Q: What does HSE06 hybrid DFT give for orthorhombic Ba5P4 [Cmce]?
A: The computed largest gap near EF is 1.599 eV and the computed energy gap between occupied and unoccupied states is 1.599 eV.

Q: What does DSH give for Ba at the La position in tetragonal La2SrS2F4 [I4/mmm] (1-in-10 replacement)?
A: The computed largest gap near EF is 2.564 eV and the highest spin magnetic moment among all atomic sites is 0.087 Bohr magnetons.

Task: estimate the r2SCAN+rVV10 result for LaF3 [P-3c1].
Answer: computed largest gap near EF 7.137 eV and computed energy gap between occupied and unoccupied states 7.137 eV
Experimentally, LaF3 (P-3c1) has a band gap of 9.7 eV.

Task: estimate the HSE06 hybrid DFT result for TiO2-II.
Answer: computed largest gap near EF 4.216 eV and computed energy gap between occupied and unoccupied states 4.216 eV
When TiO2 (Pbcn) is measured, the optical gap is 3.18 eV (nanostructure, roughly, taken as an indirect gap, at an unstated temperature, by EELS and diffuse reflectance, on a nanocrystalline powder).

Task: estimate the r2SCAN meta-GGA result for O at the F position (next to 1 Ca and 2 V) in tetragonal VCaF4 [I41md] (1-in-16 replacement) (remark: doubtful).
Answer: computed largest gap near EF 1.293 eV

Q: What does r2SCAN meta-GGA give for I at the S position (site 1 of 7) in trigonal ZrHf3S7Se [P3m1] (1-in-28 replacement)?
A: The computed largest gap near EF is 0.544 eV and the computed energy gap between occupied and unoccupied states is 0.000 eV.

Q: What does HSE06 hybrid DFT give for Ruddlesden-Popper TiSr2O4?
A: The computed largest gap near EF is 3.498 eV and the computed energy gap between occupied and unoccupied states is 3.498 eV.
Measurements on it find a band gap of 3.25 eV (powder, photoelectrochemical photocurrent spectrum).

Task: estimate the DD-RSH-CAM result for a neutral He interstitial in hexagonal KAs4O6Br [P6/mmm] (calculated in a cell of 36 atoms).
Answer: computed largest gap near EF 5.681 eV and computed energy gap between occupied and unoccupied states 5.681 eV

Q: What does HISS give for Si at the B position in rhombohedral Be2BO3F [R-3c] (1-in-6 replacement)?
A: The computed largest gap near EF is 3.986 eV, the computed energy gap between occupied and unoccupied states is 3.986 eV, the total magnetization of the cell is 1 Bohr magnetons and the highest spin magnetic moment among all atomic sites is 0.135 Bohr magnetons.

Q: What does MN15 give for monoclinic BiLuSr2O6 [C2/m]?
A: The computed largest gap near EF is 5.011 eV and the computed energy gap between occupied and unoccupied states is 5.011 eV.

Task: estimate the HSE06 hybrid DFT result for rhombohedral CdPbNa2Cl6 [R3].
Answer: computed largest gap near EF 4.568 eV and computed energy gap between occupied and unoccupied states 4.568 eV

Q: What does LC-ωPBE give for Fe at the Mn position in A-site-ordered perovskite Mn4Cu3CaO12 (12.5% Fe-doped) (remark: doubtful)?
A: The computed largest gap near EF is 1.397 eV, the computed energy gap between occupied and unoccupied states is 0.000 eV, the total magnetization of the cell is 19 Bohr magnetons and the highest spin magnetic moment among all atomic sites is 3.719 Bohr magnetons.

Q: What does HSE06 hybrid DFT give for Al substituting for Cd (next to 4 Te) in Cd3Hg2STe4 [P1] (1 in 9)?
A: The computed largest gap near EF is 0.679 eV and the computed energy gap between occupied and unoccupied states is 0.000 eV.

Task: estimate the DFT (PBEsol) result for a neutral La-site vacancy in rhombohedral ULa6O12 [R-3] (calculated in a cell of 38 atoms).
Answer: computed largest gap near EF 1.804 eV and computed energy gap between occupied and unoccupied states 0.000 eV

Task: estimate the HSE06 hybrid DFT result for a neutral S-site vacancy (next to 1 Mo and 2 Zr) in a sheet of MoWZrS6 (calculated in a cell of 27 atoms).
Answer: computed largest gap near EF 0.567 eV and computed energy gap between occupied and unoccupied states 0.151 eV

Q: What does HSE12s give for Ta substituting for Nb in NbGaF6 [P312] (1 in 6)?
A: The computed largest gap near EF is 4.959 eV and the computed energy gap between occupied and unoccupied states is 4.959 eV.

Task: estimate the mTASK result for a neutral He interstitial in orthorhombic RbC [Pnma] (calculated in a cell of 32 atoms).
Answer: computed largest gap near EF 5.846 eV and computed energy gap between occupied and unoccupied states 5.846 eV

Q: What does DD-RSH-CAM give for Ni at the Te position (4-fold site) in tetragonal Ga2Te5 [I4/m] (1-in-20 replacement)?
A: The computed largest gap near EF is 1.643 eV and the computed energy gap between occupied and unoccupied states is 1.643 eV.
When Ga2Te5 (I4/m) is measured, the smallest direct gap is 1.36 eV (film, optical absorption corrected for scattering).

Task: estimate the r2SCAN meta-GGA result for a neutral S antisite on the Te site (site 2 of 4) in orthorhombic Cd8STe7 [Amm2] (calculated in a cell of 32 atoms).
Answer: computed largest gap near EF 0.787 eV and computed energy gap between occupied and unoccupied states 0.787 eV

Task: estimate the HISS result for a neutral O-site vacancy in hexagonal CdKCO3F [P-6c2] (calculated in a cell of 42 atoms).
Answer: computed largest gap near EF 4.558 eV and computed energy gap between occupied and unoccupied states 4.558 eV
Experiment gives undoped CdKCO3F (P-6m2) an optical gap of 5.46 eV (powder, UV-vis diffuse reflectance).

Task: estimate the DFT (PBEsol) result for monoclinic NaK2BP2 [C2/m].
Answer: computed largest gap near EF 1.798 eV and computed energy gap between occupied and unoccupied states 1.798 eV

Task: estimate the HSE06 hybrid DFT result for Au at the Ag position in tetragonal GaAgMg2Se4 [I-42m] (1-in-8 replacement).
Answer: computed largest gap near EF 2.299 eV and computed energy gap between occupied and unoccupied states 2.299 eV

Task: estimate the vdW-DF2 result for I at the Te position (2-fold site) in monoclinic Al5Sb3Te3 [Pm] (1-in-9 replacement).
Answer: computed largest gap near EF 1.084 eV and computed energy gap between occupied and unoccupied states 0.000 eV

Task: estimate the HSE06 hybrid DFT result for C substituting for P in Li5PS [P4/mmm] (1 in 8).
Answer: computed largest gap near EF 1.310 eV, computed energy gap between occupied and unoccupied states 0.000 eV, total magnetization of the cell 1 Bohr magnetons and highest spin magnetic moment among all atomic sites 0.309 Bohr magnetons